DFT results

Within r²SCAN, CaMg₄GeSi₂ in P4/mmm is found to have a volume per atom of 21.5 Å³ per atom.
Within r²SCAN, Cu₂ZnGa in Pnma is found to have a volume per atom of 12.8 Å³ per atom.
Within r²SCAN, AuSbTe in Pca2₁ is found to have a volume per atom of 29.7 Å³ per atom.
Sc₃Ir₃GeP₂ in P6̄2m was studied in r²SCAN, where its volume per atom equals 15.5 Å³ per atom.
Li₂UMo₂O₁₀ in P1̄ was studied in r²SCAN, where its volume per atom equals 15.2 Å³ per atom. As measured, it has a volume of 15.17 Å³/atom (diffraction).
Within r²SCAN, B5C2N5 in P3m1 is found to have a volume per atom of 5.9 Å³ per atom.
HfAuGa in P6̄m2 was studied in r²SCAN, where its volume per atom equals 18.1 Å³ per atom.
ReRuB2 in Imm2 was studied in r²SCAN, where its volume per atom equals 10.3 Å³ per atom.
Within r²SCAN, LaPtGe in I4₁md is found to have a volume per atom of 23.1 Å³ per atom.
Within r2SCAN+rVV10, NaGaI4 in Pc is found to have a volume per atom of 41.1 Å³ per atom.
ZrO(ClO₂)₂ in C2 was studied in r²SCAN, where its volume per atom equals 17.2 Å³ per atom.
sodium orthotantalate in I4̄3m was studied in r²SCAN, where its volume per atom equals 12.1 Å³ per atom.
scandium oxide chloride in Cmcm was studied in r²SCAN, where its volume per atom equals 20.4 Å³ per atom.
KGeP in R3m was studied in r2SCAN+rVV10, where its volume per atom equals 24.9 Å³ per atom.
Within GGA-PBE, TaRhPt2 in Pmmn is found to have a volume per atom of 15.5 Å³ per atom.
Within r²SCAN, Au₂Be in I4/mmm is found to have a volume per atom of 14.3 Å³ per atom.
Ba₄Mo₈N₁₇ in P312 was studied in GGA-PBEsol, where its volume per atom equals 16.2 Å³ per atom.
Within r2SCAN+D4, LiI·H₂O in Pmma is found to have a volume per atom of 15.3 Å³ per atom.
Ba2BiSbO6 in Fm-3m was studied in HSE, where its volume per atom equals 15.7 Å³ per atom. In the lab, Ba2BiSbO6 (Fm-3m) shows a volume of 15.79 Å³/atom (diffraction).
Within r2SCAN+U, Li₃CoF₅ in P2₁/c is found to have a volume per atom of 9.4 Å³ per atom.
Within r2SCAN+rVV10, K₂AlHTe₂ in Ibam is found to have a volume per atom of 35.4 Å³ per atom.
Ca3(BO3)As in R-3c was studied in r²SCAN, where its volume per atom equals 16.0 Å³ per atom.
Within optB86b-vdW, Al₃PS₃ in Cm is found to have a volume per atom of 21.3 Å³ per atom.
MgCo3SiB in P-62m was studied in r²SCAN, where its volume per atom equals 10.3 Å³ per atom.